Simulation summary

zinc-blende aluminum arsenide by GW (G₀W₀@PBE) → computed bandgap 2.1 eV; vs lab value: band gap 2.16 eV
InGaSb2 [P3m1] by RPBE+D3 → computed bandgap 0.0 eV; vs lab value: Ga0.5In0.5Sb (alloy, F-43m): band gap 0.34 eV
Rb4Au7Sn2 [R-3m] by DFT-LDA → computed bandgap 0.0 eV
C40 tungsten disilicide by WC → computed bandgap 0.0 eV; vs lab value: WSi2 (hexagonal, P6222): band gap 0.4 eV (film, thermal gap from intrinsic region above 800 K, metastable phase, sheet resistivity vs temperature)